Simulation summary

Cd5ZnSTe5 (P3m1) by HSE06 → calculated minimum direct band gap 1.160 eV, hole eff. mass (directional harmonic avg.) 0.291 m₀
ordered Cs₀.₅Rb₀.₅MgBi (P4mm) by DD-r²SCANH → calculated minimum direct band gap 1.365 eV
ordered SrZr₀.₅Ti₀.₅O₃ (C2/m) by r²SCAN → calculated minimum direct band gap 3.126 eV
As1 O4 Ta1 (Cmc2₁) by HSE06 → calculated minimum direct band gap 4.287 eV
ordered Sb₂S₀.₅Se₀.₅Te₂ (Cm) by HSE06+D3(BJ) → calculated minimum direct band gap 0.691 eV, hole eff. mass (directional harmonic avg.) 0.254 m₀
velikite (Cu₂HgSnS₄), -2% (001) biaxial strain by N12-SX → calculated minimum direct band gap 0.849 eV [experiment: unstrained Cu2HgSnS4 (I-42m): band gap = 0.83 eV (powder, UV/Vis/NIR diffuse reflectance)]
C₇H₃F₂N (P2₁/m), external pressure of 1.5 GPa by PBEsol0 → calculated minimum direct band gap 5.138 eV
tetragonal zircon BiVO4 (I41/amd), +1.5% uniaxial strain along [001] by TASK → calculated minimum direct band gap 3.225 eV